Calculated properties

[PBEsol] tetragonal Ga4Al2P3As3 in P-4m2, No. 115, +4.5% uniaxial deformation along [100] (remark: doubtful): average ε_∞ = 11.28, mean long-wavelength refractive index = 3.358
[r2SCAN] SrSiN2 in I-42d, on the lattice of SrGeN2 (remark: without LO-TO splitting): ω_max(Γ) = 859 cm-1
[LDA] tetragonal Ba2SrNBi in P4/mmm, No. 123: volume per atom = 30.4 Å3/atom
[PET-MAD-S 1.6 (machine-learned potential)] Sc4AuZn3 in P4/mmm: frequency of the lowest Γ-point optical mode (negative values denote imaginary frequencies) = 41.52 cm-1
[WC] rutile GeO2: calculated bandgap energy = 1.71 eV; vs expt.: band gap 4.68 eV (rutile, 10 K, optical absorption)
[AM05] orthorhombic Li2MgCdBiSb in Pmm2, No. 25 (remark: doubtful: the gap is so narrow that the bands may be inverted): CBM effective mass = 0.03 m0
[r2SCAN+D3(BJ)] monoclinic ordered SiTe0.5S1.5 in Cm, No. 8: formation energy = -0.61 eV/atom
[SOGGA] Cd3HgSb4AsP3 in Cm: formation energy = 0.12 eV/atom
[PBEsol] tetragonal B2NP in P-4m2, No. 115, at 8 GPa: frequency of the lowest Γ-point optical mode (negative values denote imaginary frequencies) = 396.6 cm-1
[HSE06] Ge3Si in Pmma: calculated minimum direct band gap = 1.145 eV
[PBEsol] rhombohedral LuIn3C6N12 in R3, No. 146: longitudinal wave speed c_L in a polycrystal = 5.434 km/s, polycrystalline transverse sound velocity = 2.680 km/s, Debye temperature from elastic constants = 368.5 K
[PBEsol] Mg3Se2Te in I-4m2 (remark: doubtful): reciprocal of the direction-averaged inverse hole effective mass = 0.745 m0
[PET-OMat-S (machine-learned potential)] PdAuZn in Cm: incompressibility = 134 GPa
[rVV10] trigonal HfSnS2Te2 in P-3m1, No. 164: D(E) averaged from about 0.2 eV below to about 0.2 eV above E_F = 0.214 states/eV per atom, modulus of rigidity (Hill average) = 18.11 GPa, polycrystalline Young's modulus (Hill) = 46.05 GPa, second-order elastic constant C11 = 80.42 GPa, second-order elastic constant C12 = 25.24 GPa, second-order elastic constant C13 = 17.64 GPa
[PBEsol] trigonal SrAl2C2 in P-3m1, No. 164, (0001) biaxial strain, ε = +0.5%: frequency of the lowest Γ-point optical mode (negative values denote imaginary frequencies) = 143.7 cm-1, average lattice thermal conductivity at 300 K = 18.90 W/(m K), in-plane (⊥ c) lattice thermal conductivity at 300 K = 21.88 W/(m K), lattice thermal conductivity in the c direction at 300 K = 12.94 W/(m K), average κ_L at 300 K (isotopically pure) = 19.06 W/(m K)
[PBEsol] tetragonal Sc2PdCu2 in I4/mmm, No. 139: formation energy = -0.50 eV/atom
[SevenNet-0 (machine-learned potential)] trigonal ordered Mg0.5Hg0.5S in P3m1, No. 156: formation energy = -0.75 eV/atom
[PBEsol] Cs2K2Cd4AsP3 in Cm: formation energy = -0.35 eV/atom
[r2SCAN+D4] monoclinic Rb2LaBiTe4 in P2/m, No. 10: formation energy = -1.22 eV/atom
[r2SCAN] orthorhombic MgScWO4 in Imma, No. 74: formation energy = -2.65 eV/atom
[MS1] orthorhombic Nb4Pt in Fmmm, No. 69: volume per atom = 17.1 Å3/atom
[r2SCAN] monoclinic LaCoAl in C2/m, No. 12: volume per atom = 20.2 Å3/atom
[HSE06] trigonal In2Al4P3As3 in P3m1, No. 156: volume per atom = 23.4 Å3/atom
[PET-MAD-S 1.6 (machine-learned potential)] rhombohedral CGeSi3 in R3m, No. 160: second-order elastic constant C44 = 57.66 GPa, Poisson's ratio (Hill) = 0.257, empirically predicted hardness H_V = 9.520 GPa, longitudinal wave speed c_L in a polycrystal = 7.504 km/s, polycrystalline transverse sound velocity = 4.290 km/s, Debye temperature from elastic constants = 558.9 K
[SevenNet-l3i5 (machine-learned potential)] monoclinic TlNbO4 in P2/c, No. 13: modulus of rigidity (Hill average) = 36.48 GPa, polycrystalline Young's modulus (Hill) = 99.76 GPa, Poisson's ratio (Hill) = 0.367, longitudinal wave speed c_L in a polycrystal = 4.817 km/s, polycrystalline transverse sound velocity = 2.207 km/s, Debye temperature from elastic constants = 312.1 K
[LDA] rhombohedral B4PAsSb2 in R3m, No. 160, +0.5% uniaxial deformation along [11-20]: volume per atom = 15.0 Å3/atom
[r2SCAN+rVV10] monoclinic Cd2MnI5Cl in Cm, No. 8, uniaxial strain ∥ [100]: +3%, transverse dimensions constant: largest atomic spin magnetic moment = 4.538 μB, strain-induced change in total energy = 4.350 meV per atom, applied uniaxial stress (σ > 0 for tension) = 1.311 GPa
[r2SCANh] orthorhombic BeHg3S2Se2 in Fmm2, No. 42, (001) biaxial strain, ε = -1%: calculated minimum direct band gap = 1.047 eV, strain-induced change in total energy = 0.957 meV per atom, average in-plane normal stress (+ tensile, − compressive) = -0.647 GPa
[SOGGA] orthorhombic LiTlCl2 in Cmcm, No. 63, (010) biaxial strain, ε = -3%: calculated minimum direct band gap = 3.515 eV
[r2SCAN+D3(BJ)] trigonal NaCuCdS2 in P3m1, No. 156 (remark: doubtful: it includes the strain energy of another functional's geometry): formation energy = -0.85 eV/atom
[r2SCAN] tetragonal PdGe in P4/nmm, No. 129 (remark: doubtful: it includes the strain energy of another functional's geometry): formation energy = -0.35 eV/atom
[PBEsol] trigonal GaAu2Cu9 in P-3m1, No. 164: formation energy = -0.06 eV/atom